m-hafnia, (001) biaxial strain, ε = +1.5% by DFT (PBE) -> calculated E_g (direct) 4.026 eV; vs experimental value: unstrained HfO2 (monoclinic, P21/c): smallest direct gap 5.61 eV (powder, 300 K, diffuse reflectance)
InAlSb2 (space group P3m1) by DFT (PBE) -> calculated E_g (direct) 0.182 eV
ordered InP₀.₈As₀.₂ (space group R3m), +2.25% shear, axes [0001] and [11̄00] by r2SCAN meta-GGA -> calculated E_g (direct) 0.697 eV
ordered Mo₀.₅W₀.₅Te₂, free-standing 2D crystal, isotropic in-plane strain of -1.5% by DFT-LDA -> calculated E_g (direct) 1.219 eV